Simulation summary

The (114) surface of VNi12CuZn2 (P4/mmm) was studied in r²SCAN, where its WF equals 4.9 eV. ilmenite-type zinc metastannate (R3̄) was studied in G0W0 with spin-orbit coupling, where its computed electronic band gap equals 3.7 eV. In experiments on ZnSnO3 (R-3), the band gap is 3.7 eV (powder, optical absorption). Within r²SCAN, triclinic MnTi₃O₇ (P1̄) is found to have a volume per atom of 11 Å³/atom. tetragonal Ba₂NiScSbO₃ (P4/nmm) was studied in r2SCAN+rVV10, where its volume per atom equals 18 Å³/atom. tetragonal Cs₂K₂Mg₃F₁₀ (I4/mmm) was studied in r2SCAN+rVV10, where its magnetization M equals 0.0 μB/atom. Within r²SCAN, BaMgPd (P4/nmm) is found to have a formation energy of -0.5 eV per atom. Within r2SCAN+rVV10, tetragonal La₂Sb(1 0 5) (I4/mmm) is found to have an E_surf of 1.0 J/m2. Within r²SCAN, Li2Y4W7O22 (P3) is found to have a formation energy of -2.7 eV per atom. tetragonal InGa₄Sb₅(1 3 0) (I4̄) was studied in r²SCAN, where its E_surf equals 0.6 J/m2. Within r2SCAN+rVV10, Hg4Zn3BeSe8 (P-4) is found to have a computed electronic band gap of 0.7 eV. rhombohedral CsBiF₆ (cesium hexafluorobismuthate) (R3̄) was studied in r²SCAN, where its volume per atom equals 19 Å³/atom. Measurements on CsBiF6 (R-3) find a volume of 18.78 Å³/atom (diffraction). Within r²SCAN, Pd7B4 (C2/c) is found to have a magnetization M of 0.0 μB/atom. triclinic N₂H₈ThW₆S₂₀Br₁₄ (P1̄) was studied in HSE06+D3, where its computed direct gap Eg^dir equals 2.96 eV, its computed energy gap including spin-orbit interaction equals 2.89 eV, its crystallographic density Dx equals 4.61 g/cm³ and its energy relative to the most stable decomposition products equals 94 meV/atom. Within r²SCAN, the (10-14) surface of AcWN3 (R3c) is found to have an E_surf of 1.5 J/m2. tetragonal NaCrF₆(1 0 2) (P4₂/mcm) was studied in r2SCAN+U+rVV10, where its ionisation energy equals 8.7 eV. Nb17Se3S4 (P4mm) was studied in r2SCAN+rVV10, where its volume per atom equals 18 Å³/atom.